compound & space group & case & theory & mean atomic volume [Å³/atom] & experimental value \\
\hline
hexagonal NbMoN$_{2}$ & P$\bar{6}$m2, No. 187 & at 20 GPa & DFT-PBEsol & 9.7 & - \\
Sr2RuNbO6 & P4/mmm & -3% biaxial strain in the (001) plane & MACE-MPA-0 (machine-learned potential) & 12.9 & - \\
hexagonal Al$_{2}$NP & P$\bar{6}$m2, No. 187 & - & DFT (LDA) & 19.1 & - \\
monoclinic ordered Sc$_{0.5}$In$_{0.25}$Al$_{0.25}$N & P2/m, No. 10 & -1% biaxial strain in the (001) plane & MACE-MPA-0+D3(BJ) (machine-learned potential) & 10.6 & - \\
monoclinic ordered SnS$_{1.25}$Se$_{0.75}$ & Cm, No. 8 & - & PET-OMat-S (machine-learned potential) & 25.6 & - \\
monoclinic HfMoO$_{5}$ & C2/m, No. 12 & -1.6% uniaxial strain along [100] & PET-OMat-S (machine-learned potential) & 14.5 & - \\
CuPt-ordered In$_{0.5}$Ga$_{0.5}$As & R3m, No. 160 & - & PET-OMAD-S (machine-learned potential) & 25.5 & - \\
orthorhombic zinc manganese oxide & Imma, No. 74 & +1% biaxial strain in the (001) plane & PET-OMat-S (machine-learned potential) & 11.4 & unstrained ZnMn2O4 (I41/amd): volume 10.80 Å³/atom (diffraction) \\
cubic copper & Fm$\bar{3}$m, No. 225 & - & DFT (LDA) & 10.9 & volume 11.58 Å³/atom (diffraction) \\
rhombohedral ordered Sn$_{0.5}$Ge$_{0.5}$S$_{0.25}$Se$_{0.75}$ & R$\bar{3}$m, No. 166 & +1.6% biaxial strain in the (0001) plane & DFT (LDA) & 23.0 & - \\
orthorhombic Sr$_{2}$LaNbO$_{6}$ & Amm2, No. 38 & - & MACE-MPA-0 (machine-learned potential) & 18.4 & - \\
SrCaMg4 & P63mc & - & DFT-PBEsol & 29.0 & - \\
monoclinic ordered In$_{0.8}$Ga$_{0.2}$As$_{0.4}$Sb$_{0.6}$ & Cm, No. 8 & +1.5% biaxial strain in the (100) plane & DFT-PBEsol & 31.3 & - \\
tetragonal GeTiO$_{4}$ & P$\bar{4}$2$_{1}$m, No. 113 & - & PET-OMAD-S (machine-learned potential) & 9.9 & - \\
cubic nickel monoantimonide & F$\bar{4}$3m, No. 216 & - & DFT (LDA) & 21.6 & NiSb (P63/mmc): volume 17.22 Å³/atom (diffraction) \\
tetragonal ordered GaP$_{0.8}$Sb$_{0.2}$ & I$\bar{4}$, No. 82 & - & DFT-PBEsol & 21.5 & - \\
AgCu5AlSn & R3m & - & DFT-PBEsol & 13.9 & - \\
tiemannite (mercury(II) selenide) & - & +1.5% biaxial strain in the (001) plane & MACE-MPA-0 (machine-learned potential) & 31.3 & unstrained HgSe (F-43m): volume 28.07 Å³/atom (diffraction) \\
MgZnAl4O8 & Cm & +0.75% biaxial strain in the (001) plane & SevenNet-l3i5 (machine-learned potential) & 10.1 & - \\
monoclinic TiTaGe$_{2}$Si$_{2}$ & C2, No. 5 & - & SevenNet-0 (machine-learned potential) & 15.4 & - \\
orthorhombic MnRu$_{3}$ & Cmmm, No. 65 & - & DFT-PBE & 13.9 & - \\
monoclinic Ti$_{3}$VC$_{2}$N$_{2}$ & Cm, No. 8 & -3.6% biaxial strain in the (001) plane & DFT-PBEsol & 8.9 & - \\
tetragonal ordered HgSe$_{0.5}$S$_{0.5}$ & P$\bar{4}$m2, No. 115 & -1.2% biaxial strain in the (100) plane & rSCAN & 27.6 & - \\
orthorhombic HfSnO$_{4}$ & Cmmm, No. 65 & -1.2% uniaxial strain along [001] & PET-MAD-S 1.6+D3(BJ) (machine-learned potential) & 12.2 & - \\